We ran r²SCAN on Mn4Fe8Ru2Si4Bi5 [Cmmm] and found that its elastic shear modulus is 39 GPa and its modulus of elasticity in tension is 100 GPa.

We ran r²SCAN on the (21-31) surface of C40 NbSi2 and found that its surface energy is 2.2 J m⁻².

When BaCuGa [P213] is calculated with r²SCAN, the volume per atom is 26 Å³ per atom.

We ran GGA-PBEsol on the (210) surface of V2TcSi [F-43m] and found that its electron work function is 4.2 eV.

We ran HSE06 on KMgBi [P4/nmm] and found that its computed band gap is 1.0 eV. Experiment gives it a band gap of 0.02 eV (single crystal, 5.2 K, scanning tunnelling spectroscopy).

When La3Ge5 [P-62m] is calculated with r²SCAN, the volume per atom is 25 Å³ per atom.

When La10Mg4Sn5O30 [P-1] is calculated with r²SCAN, the compression modulus is 116 GPa.

We ran r²SCAN on CaNb3C3 [I4132] and found that its mass density is 6.08 g cm⁻³, its E_hull (compound itself excluded from the hull) is 304 meV/atom, its cohesive energy is 6.60 eV per atom and its density of states at the Fermi energy is 0.31 per eV per atom.

When the (10-11) surface of ScHfMo3C5 [P63mc] is calculated with r²SCAN, the surface energy is 2.6 J m⁻².

When the (001) surface of SiS2 [P42/nmc] is calculated with r2SCAN+rVV10, the IP is 5.9 eV.

We ran DD-r2SCANH with spin-orbit coupling on Ba2HfTiO6 [Fm-3m] and found that its computed band gap is 4.6 eV. In experiments on BaHf0.5Ti0.5O3 (alloy, amorphous), the optical gap is 4.6 eV (film, spectroscopic ellipsometry).

We ran r²SCAN on BaFeO4 [Pnma] and found that its computed band gap is 1.6 eV.

We ran r²SCAN on the (001) surface of BaRu2P2 [I4/mmm] (alternate slab termination) and found that its surface energy is 1.0 J m⁻².

When OsTeSe [P213] is calculated with the study of doping limits (r2SCAN+rVV10, against HSE06's band edges), the p-type pinning energy relative to the VBM is -0.08 eV and the n-type doping limit below the conduction band minimum is -1.17 eV.

We ran r²SCAN on RbAl9Ti2O18 [P-3m1] and found that its mass density is 3.28 g cm⁻³, its E_hull (compound itself excluded from the hull) is 90 meV/atom and its cohesive energy is 6.29 eV per atom.

When Cd3V2O8 [P4332] is calculated with r2SCAN+U, the elastic shear modulus is 36 GPa and the modulus of elasticity in tension is 96 GPa.

When Ta6Ru6AsTe23 [Cm] is calculated with r²SCAN, the formation enthalpy is -0.4 eV per atom.

We ran HSE06 on GdGe16PTe30 [P1] and found that its computed band gap is 0.8 eV.

We ran HSE06 on TaSbO5 [P21/c] and found that its computed minimum vertical gap between the valence and conduction bands is 2.62 eV and its computed band gap with SOC is 2.63 eV.

We ran r²SCAN on TlZnBO3 [P-1] and found that its formation enthalpy is -1.8 eV per atom.

We ran DD-RSH-CAM on K3VO4 [P213] and found that its computed difference between the lowest direct and fundamental band gaps (E_dir − E_g) in DD-RSH-CAM is 0.02 eV.

We ran r²SCAN on WRePt2 [Pmm2] and found that its mass density is 21.02 g cm⁻³, its E_hull (compound itself excluded from the hull) is 126 meV/atom, its cohesive energy is 6.90 eV per atom and its density of states at the Fermi energy is 0.58 per eV per atom.

When the (011) surface of Pt17Ge9 [Amm2] is calculated with r²SCAN (remark: perhaps lowered by a distortion), the surface energy is 1.3 J m⁻².

We ran r²SCAN on LaDyO3 [Pnma] and found that its formation enthalpy is -3.8 eV per atom.

When Mg2Ga2Se5 [P-3m1] is calculated with r2SCAN+rVV10, the mass density is 4.64 g cm⁻³, the E_hull (compound itself excluded from the hull) is 8 meV/atom and the cohesive energy is 3.62 eV per atom.

When the (102) surface of HfMoSi [Pnma] is calculated with r²SCAN, the surface energy is 2.7 J m⁻².

We ran HSE06 on Mg4W3TeO16 [P2] and found that its mass density is 6.53 g cm⁻³ and its E_hull (compound itself excluded from the hull) is 4 meV/atom.

When the (301) surface of ReAg63Al8 [I4/mmm] (slab: large) is calculated with learned potential, on a structure that it relaxed and DFT didn't, the H2O adsorption energy E_ads by machine-learned force field (MLFF-optimised geometry, not re-optimised with DFT) is -0.50 eV, the NH3 adsorption energy E_ads by machine-learned force field (MLFF-optimised geometry, not re-optimised with DFT) is -0.87 eV and the MLIP adsorption energy difference (H2O minus NH3) on an MLIP-relaxed structure without DFT relaxation is 0.37 eV.

When ZnThN2 [P3m1] is calculated with HSE06, the computed minimum vertical gap between the valence and conduction bands is 3.20 eV, the computed band gap with SOC is 2.43 eV, the mass density is 8.70 g cm⁻³ and the E_hull (compound itself excluded from the hull) is 91 meV/atom.

When RhBiSb [P21/c] is calculated with r²SCAN, the compression modulus is 102 GPa.

When the (210) surface of Cu3Al2W2O12 [Pn-3] is calculated with r2SCAN+U, the surface energy is 1.6 J m⁻².

We ran HSE06 (on a learned potential's structures, which DFT didn't relax again where its forces were small, with any size correction from that potential's own relaxations, and in HSE06's lattice) on NaZn2AlO4 [Pmn21] (ion: Cu, by: interstitial, directions: 1) and found that its HSE06 diffusion barrier for interstitial copper along the most favourable path is 0.69 eV.